{"compound": "tetragonal perovskite strontium stannate", "system": "-1.5% biaxial strain in the (100) plane", "method": "SevenNet-l3i5 (machine-learned potential)", "cell volume per atom [Å^3/atom]": 13.5, "lab value": "unstrained SrSnO3 (Pnma): volume 13.07 Å³/atom (diffraction)"}
{"compound": "tetragonal Cu3Mg2CdSb4", "space_group": "P-42m", "system": "at 2 GPa", "method": "CHGNet 0.3.0 (machine-learned potential)", "cell volume per atom [Å^3/atom]": 24.5}
{"compound": "delta′-niobium nitride", "space_group": "P63/mmc", "system": "-1% biaxial strain in the (11-20) plane", "method": "PET-OMAD-S (machine-learned potential)", "cell volume per atom [Å^3/atom]": 10.3, "lab value": "unstrained NbN (P63/mmc): volume 10.55 Å³/atom (diffraction)"}
{"compound": "orthorhombic ordered Zr0.25Ti0.75N", "space_group": "Cmmm", "method": "PET-MAD-S 1.6 (machine-learned potential)", "cell volume per atom [Å^3/atom]": 10.2}
{"compound": "tetragonal ZnGaAl", "space_group": "P4mm", "method": "DFT-LDA", "cell volume per atom [Å^3/atom]": 16.4}
{"compound": "tetragonal ordered Ba0.5Sr0.5NbO3", "space_group": "P4/mmm", "method": "r²SCAN", "cell volume per atom [Å^3/atom]": 13.5}
{"compound": "cubic Mg7Ti", "space_group": "Fm-3m", "method": "GGA-PBE", "cell volume per atom [Å^3/atom]": 21.9}
{"compound": "Ba2LaSbO6", "space_group": "R-3", "system": "+1% biaxial strain in the (0001) plane", "method": "GGA-PBE", "cell volume per atom [Å^3/atom]": 16.7}
{"compound": "tetragonal ZrCuSi2", "space_group": "P4/nmm", "system": "-2% biaxial strain in the (001) plane", "method": "PET-MAD-S 1.6 (machine-learned potential)", "cell volume per atom [Å^3/atom]": 15.2}
{"compound": "monoclinic ordered NiSi0.25Ge0.75", "space_group": "Pm", "method": "r²SCAN", "cell volume per atom [Å^3/atom]": 12.9}
{"compound": "monoclinic Sc5InN6", "space_group": "C2/m", "method": "GGA-PBEsol", "cell volume per atom [Å^3/atom]": 11.4}
{"compound": "PbSb2O6-type calcium metaantimonate", "space_group": "P-31m", "method": "LAK", "cell volume per atom [Å^3/atom]": 13.5, "lab value": "volume 13.27 Å³/atom (294 K, diffraction)"}